Simulation summary

compound & space group & case & functional & remark & result & experiment \\
\hline
Au$_{3}$Cd & #225 & - & PET-OMat-S (machine-learned potential) & without LO-TO splitting & highest phonon wavenumber at q = 0 (without LO–TO splitting) 121 cm-1 & - \\
WMoTe$_{4}$ & - & ultrathin sheet, +2.4% equibiaxial in-plane strain & Stillinger-Weber (force field) & - & total energy per atom referenced to zero strain 13.42 meV/atom; avg. in-plane σ$_{2D}$ (tension > 0) 2.298 N/m & - \\
RuIrNiSi$_{6}$ & #156 & - & DFT (PBE) & - & volume per atom 14.8 Å^3/atom & - \\
TiWSi$_{4}$ & #38 & (001) biaxial strain, ε = -1.2% & TPSS & - & DOS near E$_{F}$ (about ±0.2 eV) 0.545 states/eV per atom; total energy per atom referenced to zero strain 4.178 meV/atom; average of the two in-plane principal stresses (tension taken as positive) -3.711 GPa & - \\
MgZnO$_{2}$ & #166 & - & PBE+D3 & - & m$_{e}$* 0.26 m₀ & - \\
HfTiVN$_{3}$ & #107 & +2.4% (001) biaxial strain, out-of-plane dimension fixed & r2SCAN meta-GGA & - & calculated energy gap 0.00 eV & - \\
ZnSiN2 & P3m1 & +1.5% biaxial strain in the (0001) plane, other dimensions held & DFT (PBEsol) & - & wavenumber of the lowest-lying optical phonon at the Brillouin zone centre (negative if imaginary) 164.8 cm-1 & - \\
ZnSiO3 & Ibam & +1% uniaxial strain along [010], other dimensions held & DFT (PBEsol) & - & m$_{e}$* 0.46 m₀ & - \\
CoCdO3 & R-3 & - & SevenNet-l3i5 (machine-learned potential) & - & volume per atom 11.2 Å^3/atom & - \\
HfO$_{2}$ & #61 & - & DFT (PBE) & - & ρ$_{calc}$ 9.984 g/cm³; mean nearest-neighbor separation 2.103 Å; a-axis lattice constant 5.173 Å; unit-cell parameter b 5.317 Å; unit-cell edge length c 10.18 Å; shortest interatomic distance involving Hf 2.060 Å & a = 5.06, b = 10.017, c = 5.228 Å (diffraction, on the paper's own axes); HfO2 (phase not stated): density 10.01 g/cm³ \\
CaMg$_{3}$H$_{8}$ & #71 & at a pressure of 1.5 GPa & DFT (PBEsol) & - & m$_{e}$* 0.58 m₀ & - \\
TiCoNiSi$_{3}$ & #160 & +2% (0001) biaxial strain, out-of-plane dimension fixed & revTPSS & - & DOS near E$_{F}$ (about ±0.2 eV) 0.465 states/eV per atom & - \\
InScPI & #187 & in the InScAsI lattice & rev-vdW-DF2 & - & mean nearest-neighbor separation 2.694 Å; avg. NN distance at the P site (4 neighbors) 2.481 Å & - \\
LuInGa$_{2}$O$_{6}$ & #146 & (0001) biaxial strain, ε = -0.8% & PET-MAD-S 1.6 (machine-learned potential) & - & total energy per atom referenced to zero strain 1.739 meV/atom; average of the two in-plane principal stresses (tension taken as positive) -3.115 GPa & - \\
WMo & Cmmm & -2% biaxial strain in the (100) plane & vdW-DF-cx & - & D(E$_{F}$) 0.552 states/eV per atom; mean Fermi velocity ⟨v$_{F}$⟩ 8.152 10⁵ m/s & - \\
B2 LiAg & - & - & DFT (PBE) & - & bulk modulus B$_{0}$ 42 GPa & - \\